Calculated properties

orthorhombic Fe2NiB in Pnma, no. 62 was studied in PBEsol+DMFT at 600 K with a fixed double counting, paramagnetic, where its paramagnetic DMFT band gap equals 0.0 eV, its DMFT mass enhancement 1/Z equals 2.60, its Sommerfeld parameter γ per f.u. in dynamical mean-field theory (DMFT) equals 50.5 mJ/(mol K²), its maximum instantaneous local moment along a single axis (DMFT) equals 2.11 μ_B and its largest long-lived local moment of the paramagnet along a single axis from dynamical mean-field theory equals 1.24 μ_B.
The (111) surface of antiperovskite Mn3RhN in Pm-3m was studied in r²SCAN, where its surface formation energy equals 1.91 J/m^2.
As measured, MnRhGe (Ima2) has a volume of 14.71 Å³/atom (diffraction). Within r²SCAN, orthorhombic MnRhGe in Ima2, no. 46 is found to have a V/N of 14.7 Å³/atom.
Sr8Y4CuW3O24 in P-1 was studied in HSE06, where its theoretical direct band gap equals 2.79 eV, its crystal density equals 6.16 g/cm3 and its decomposition energy (negative if stable) equals 43 meV per atom.
Within r²SCAN, Na2SnF6 in P42/mnm is found to have a G of 18 GPa and an elastic modulus (E) of 46 GPa.
monoclinic KBPO4F in Cc, no. 9 was studied in diffusion Monte Carlo on cohesion (with LDA's fixed nodes, against r2SCAN), where its ΔE_coh (DMC − DFT) equals -0.03 eV/atom.
Within r2SCAN+U, normal spinel CoGa2O4 is found to have a G of 81 GPa and an elastic modulus (E) of 214 GPa.
cubic TaGe in P213, no. 198 was studied in r2SCAN+DMFT at 600 K with a fixed double counting, where its relative DMFT spectral weight of the magnetic ions at the poorer gap edge (taken as 0 for no gap or a gap set by a wide band) equals 0.00 %.
Experiment gives GaN (P63mc) a cohesive energy of 203 kcal/mol (heat of atomisation at 298 K) and a formation enthalpy of -0.81 eV/atom (298 K, thermochemical tables). zinc-blende GaN in F-43m was studied in the RPA on formation and cohesion (on r2SCAN's orbitals), where its atomisation energy per atom within the random phase approximation (RPA) equals 4.38 eV/atom and its formation energy in the random phase approximation equals -0.63 eV/atom.
Within r2SCAN+rVV10, a (230)-oriented orthorhombic Cd4OS3 surface in Pmn21, no. 31 is found to have a surface formation energy of 0.61 J/m^2.
Within r2SCAN+rVV10, tetragonal Li2(BF4)F in I41/amd, no. 141 is found to have a G of 32 GPa and an elastic modulus (E) of 80 GPa.
Measurements on BaSnO3 (Pm-3m) find a smallest direct gap of 3.1 eV (cubic perovskite, single crystal, optical transmission). cubic BaSnO3 was studied in G₀W₀@HSE06, where its minimum direct G0W0 band gap (HSE06 starting point) equals 3.84 eV and its minimum direct gap minus fundamental gap (G0W0 on HSE06) equals 0.44 eV.